DFT results

According to r²SCAN, the (0001) surface plane of InNb3O6 (space group P-62m) (remark: may be polar) has a surface formation energy of 0.19 J/m^2. According to r²SCAN, Al4Ca7Ge6 (space group C2/m) has a K0 of 52 GPa. At the r²SCAN level, beta-brass (CuZn) (space group Pm-3m) shows a shear modulus of 40 GPa and a Young's modulus of 110 GPa. Experimentally, it has a shear modulus of 36.9 GPa (298 K, Hill average of single-crystal elastic constants, ultrasonic). Experimentally, CuZn (bcc) has a Young's modulus of 98.067 GPa (polycrystal). At the r²SCAN level, Na2Si4O9 (space group C2/m) shows a heat of formation of -2.81 eV atom⁻¹. At the r²SCAN level, LaO3 (space group Cmcm) shows a K0 of 98 GPa. At the HSE06 level, TaNbO5 (space group P-1) shows a theoretical electronic band gap of 4.41 eV. At the HSEsol level, Cd3InMg5Se9 (space group P1) shows a theoretical electronic band gap of 0.86 eV. At the r²SCAN level, the V_N^{0} defect in N3ScTi5 (space group Pmn2_1) (N-rich chemical potentials) shows a formation energy E_f of 4.61 eV. According to r²SCAN, the (211) surface plane of MgNTi3 (space group Pm-3m) has a surface formation energy of 2.26 J/m^2. At the r²SCAN level, ordered LaCuSe1.5S0.5 (space group P2_1) shows a shear modulus of 34 GPa and a Young's modulus of 86 GPa. According to r²SCAN, Li2WO4·H2O (space group Cc) has a K0 of 36 GPa. At the HSE06 level, AlNdO3 (space group R-3c) shows an atomic volume of 10.6 Å³/atom. In experiments on it, the volume is 10.69 Å³/atom (diffraction). According to r²SCAN+rVV10, AuBa2I3 (space group P2_1/m) has a net spin moment of 0.00 μ_B/atom. According to band alignment in G0W0 (on r²SCAN's bands), the (010) surface plane of AlAs2Cs6Li5Se2Te2 (space group Pccm) has a G0W0 ionization potential of 2.56 eV and a one-shot GW electron affinity at the most stable facet of -0.38 eV. According to HSEsol, In14La16O48RuSn (space group P-1) has a theoretical electronic band gap of 2.09 eV. At the r²SCAN+rVV10 level, Cs4PtSn9 (space group P4/nmm) shows a net spin moment of 0.00 μ_B/atom. At the r²SCAN level, O4ThTi (space group I4_1/a) shows a net spin moment of 0.00 μ_B/atom. At the HSE06 level, BaLaMgAsO6 (space group F-43m) shows a theoretical electronic band gap of 4.67 eV. At the PBEsol ΔSCF, scaled to measurement level, ordered Li4Sr1.5Ca1.5Si2N6 (space group P2) shows a predicted lowest Ce³⁺ 4f → 5d excitation energy of 2.37 eV. According to r²SCAN, FeIn2Ti2 (space group I4/mmm) has a theoretical density of 6.91 g/cm^3, an energy above the lowest-energy combination of other phases of 149 meV atom⁻¹, an energy of cohesion of 3.86 eV atom⁻¹ and a N(EF) of 0.57 per eV per atom. At the rev-vdW-DF2 level, OsTe2 (space group Pnnm) shows a heat of formation of -0.05 eV atom⁻¹. At the r²SCANh level, Cu16Ge8Hg7RaS32 (space group P-42m) shows a theoretical electronic band gap of 0.93 eV. According to r²SCAN+U, the (101) surface plane of ordered Ba0.5Sr0.5Ni2V2O8 (space group I-4c2) has a surface formation energy of 0.87 J/m^2. At the r²SCAN level, B2GaMo2 (space group Pmmn) shows a theoretical density of 8.49 g/cm^3, an energy above the lowest-energy combination of other phases of 34 meV atom⁻¹, an energy of cohesion of 5.67 eV atom⁻¹ and a N(EF) of 0.22 per eV per atom.